First-principles data

According to HSE06+D3, C<sub>4</sub>S<sub>6</sub> (space group P2<sub>1</sub>/c) has a minimum first-shell coordination distance d<sub>min</sub> of S of 1.640 Å and a maximum distance from S to its first-shell neighbors of 1.724 Å. At the PET-MAD-S 1.6 (machine-learned potential) level, LaY5Bi6 (space group C2/m) (-1.6% uniaxial strain along [100]) shows an energy relative to the unstrained structure of 1.169 meV/atom and a uniaxial stress (tension positive) of -0.725 GPa. Experimentally, C22H18O2 (P-1) at ambient pressure has a volume of 9.35 Å³/atom (100 K, diffraction). At the r2SCAN+D3(BJ) level, C<sub>22</sub>H<sub>18</sub>O<sub>2</sub> (space group P-1) (at a pressure of 1 GPa) shows a volume per atom of 8.4 Å3/atom. At the EAM (force field) level, V (space group Fm-3m) shows an energy relative to the body-centred cubic (bcc) structure of 157.6 meV/atom. According to PBEsol, Ti<sub>8</sub>P<sub>2</sub>Sb<sub>5</sub>As (space group Fmm2) has a calculated E<sub>g</sub> of 0.00 eV. At the r2SCAN level, Ba<sub>5</sub>SrLa<sub>2</sub>In<sub>8</sub> (space group I4/mmm) ((100)-plane biaxial strain: +2%) shows a volume per atom of 37.2 Å3/atom. According to HSE06, Hg<sub>2</sub>Cd<sub>4</sub>S<sub>3</sub>Se<sub>3</sub> (space group P3m1) (constrained to the Hg<sub>2</sub>Zn<sub>4</sub>S<sub>3</sub>Se<sub>3</sub> lattice) has an electron effective mass m* of 0.11 mₑ. At the PET-OMat-S (machine-learned potential) level, CeIr<sub>2</sub>P<sub>2</sub> (space group I4/mmm) shows a bulk modulus K of 164 GPa. According to HSE06, Fe<sub>7</sub>Ir (space group P4/mmm) has a heat of formation of -0.15 eV/atom. At the PBEsol level, VFeCu<sub>4</sub> (space group Cmmm) (remark: doubtful) shows a heat of formation of 0.07 eV/atom. According to HSE06+BSE, C<sub>4</sub>H<sub>12</sub>F<sub>4</sub>O<sub>2</sub>Se<sub>2</sub>Sn<sub>2</sub> (space group P-1) (at a pressure of 4 GPa) has an E<sub>b</sub>^exc of the direct-exciton ground state of 0.957 eV, a lowest optically allowed excitonic transition energy of 3.742 eV and an index of refraction n at a wavelength of 589 nm accounting for electron-hole attraction of 2.100. According to evGW@r2SCAN, LaNaSeSO<sub>8</sub> (space group P3m1) has a calculated E<sub>g</sub> of 8.69 eV.